Computed values

Crystal	Space group	Case	Method	Remark	Result	measured
h-yttrium manganate	P6<sub>3</sub>cm	-	SCAN	-	net magnetization 0.3 μB/atom	YMnO3 (hexagonal, P63cm): saturation moment per atom = 0.04 μB (in a saturating field, average per Mn over oxygen-deficient strained film on Al2O3 with coexisting ferromagnetic and antiferromagnetic regions, SQUID magnetometry)
CsSnI3	Pnma	-	DFT (LDA)	it relaxed far from the starting structure	computed E<sub>g</sub> 0.5 eV	-
sillenite-type TiBi<sub>12</sub>O<sub>20</sub>	-	at the r2SCAN geometry	evGW0	-	computed E<sub>g</sub> 3.8 eV	band gap = 3.1 eV (sillenite, single crystal)
Ag<sub>2</sub>Lu	I4/mmm	-	SCAN	-	enthalpy of formation -0.4 eV/atom	-
Cr23C6	Fm-3m	-	AM05	-	net magnetization 0.0 μB/atom	-
zirconium triselenide (ZrSe<sub>3</sub>)	P2<sub>1</sub>/m	-	DFT-r2SCAN	-	enthalpy of formation -1.2 eV/atom	-
rock salt calcium monoselenide	Fm-3m	-	optB88-vdW	-	computed E<sub>g</sub> 2.1 eV	band gap = 3.85 eV (NaCl type, single crystal, 2 K, indirect, X conduction band to Gamma valence band)
L21 AlVMn<sub>2</sub>	-	-	r2SCAN0	-	average volume per atom 15 Å^3/atom	-
IrGe	Pnma	-	optB86b-vdW	-	average volume per atom 16 Å^3/atom	volume = 15.37 Å³/atom (diffraction)
Magnéli phase W<sub>10</sub>O<sub>29</sub>	-	-	DFT-PBEsol	-	unit-cell parameter a 12.071 angstrom; b lattice parameter 3.782 angstrom; c 23.650 angstrom; ∠(a, c) 94.43 deg	a = 12.08, b = 3.782, c = 23.62 Å (polycrystal, powder X-ray diffraction, on the paper's own axes)
karrooite (magnesium dititanate)	-	-	B3LYP	-	average volume per atom 12 Å^3/atom	volume = 11.37 Å³/atom (diffraction)
H-phase AlTi<sub>2</sub>C	-	-	optB88-vdW	-	compression modulus 138 GPa	bulk modulus = 144 GPa (polycrystal, ultrasonic speeds of sound)
Cu2Sb	P4/nmm	-	DFT (LDA)	-	unit-cell parameter a 3.923 angstrom; c 5.953 angstrom	a = 4, c = 6.103 Å (C38 type, tetragonal, X-ray diffraction)
olivine-type lithium nickel phosphate	-	-	DFT-r2SCAN	-	cohesive energy per atom 5.17 eV/atom	-
Ba<sub>5</sub>B<sub>3</sub>O<sub>9</sub>F	Pnma	-	HSE06+D3	-	unit-cell parameter a 7.531 angstrom; b lattice parameter 14.653 angstrom; c 10.213 angstrom	a = 7.608, b = 14.83, c = 10.287 Å (orthorhombic, Sr5(BO3)3F type, Pnma setting, X-ray diffraction, on the paper's own axes)
rhombohedral S	R-3	-	rVV10	-	computed smallest direct gap 1.85 eV	-
rutile manganous fluoride	-	-	revPBE+D3	D3 may have made this false	compression modulus 84 GPa	bulk modulus = 89.44 GPa (rutile, 293 K, adiabatic, Hill average of single-crystal constants, pulse ultrasonic)
wolframite-type MgWO4	P2/c	-	revPBE	-	second-order elastic constant C<sub>33</sub> 255 GPa; second-order elastic constant C<sub>44</sub> 55.7 GPa; second-order elastic constant C<sub>66</sub> 23.4 GPa	-
spinel zinc gallium oxide	-	-	LAK	-	computed E<sub>g</sub> 3.2 eV	-
cubic boron monoarsenide	-	-	DFT-r2SCAN	-	low-frequency dielectric constant 9	-
kesterite CZGeSe	-	-	B3LYP	-	computed E<sub>g</sub> 1.2 eV	band gap = 1.38 eV (powder, diffuse reflectance)
SmPd2Al3	P6/mmm	-	RPBE	-	unit-cell parameter a 5.490 angstrom; c 4.262 angstrom	a = 5.397, c = 4.199 Å (single crystal, 20 K, single-crystal neutron diffraction)
hcp elemental ruthenium	-	-	HSEsol	-	second-order elastic constant C<sub>33</sub> 799 GPa; second-order elastic constant C<sub>44</sub> 235 GPa; second-order elastic constant C<sub>66</sub> 242 GPa	C33 = 626 GPa (single crystal, 295 K, picosecond acoustics), C44 = 189.2 GPa (hexagonal, single crystal, 293 K, ultrasonic), C66 = 187.5 GPa (hcp, 300 K)
La<sub>3</sub>Si<sub>2</sub>	P4/mbm	-	DFT-HSE06	-	unit-cell parameter a 7.931 angstrom; c 4.496 angstrom	a = 7.87, c = 4.5 Å
MnCo<sub>2</sub>Ge	Fm-3m	-	revTPSS	-	net magnetization 1.2 μB/atom	saturation moment per atom = 1.27 μB (magnetisation measurement)
magnesium ferrite (MgFe<sub>2</sub>O<sub>4</sub>)	Imma	-	HSEsol	-	μ<sub>spin</sub>(Fe) 3.95 μ_B	MgFe2O4 (spinel, Fd-3m): ordered moment = 2.48 μB (for Fe, Fe3+ on octahedral B site, 14 mol% Mg on A sites, neutron diffraction)
Lu<sub>5</sub>Si<sub>3</sub>	P6<sub>3</sub>/mcm	-	OFR2	-	average volume per atom 22 Å^3/atom	volume = 22.35 Å³/atom (diffraction)
neodymium zirconium oxide (Nd<sub>2</sub>Zr<sub>2</sub>O<sub>7</sub>)	Fd-3m	-	RPBE	the highest polar mode's	ν<sub>TO</sub>(Γ) 461 cm⁻¹	-
dolomite (calcium magnesium dicarbonate)	-	-	DFT-HSE06	-	second-order elastic constant C<sub>33</sub> 114 GPa; second-order elastic constant C<sub>44</sub> 40.4 GPa; second-order elastic constant C<sub>66</sub> 68.1 GPa	C33 = 113 GPa (dolomite, 298 K), C44 = 39.8 GPa (dolomite, 298 K)
Na<sub>2</sub>Be<sub>4</sub>B<sub>4</sub>O<sub>11</sub>	P1	-	revTPSS	-	computed E<sub>g</sub> 5.2 eV	-
B1 common salt	-	-	PBE+D3	-	ν<sub>TO</sub>(Γ) 177 cm⁻¹	zone-centre TO phonon = 164 cm⁻¹ (cubic)
zinc(II) bromide (ZnBr<sub>2</sub>)	I4<sub>1</sub>/acd	-	DFT-r2SCAN	-	cohesive energy per atom 2.41 eV/atom	cohesive energy = 162.6 kcal/mol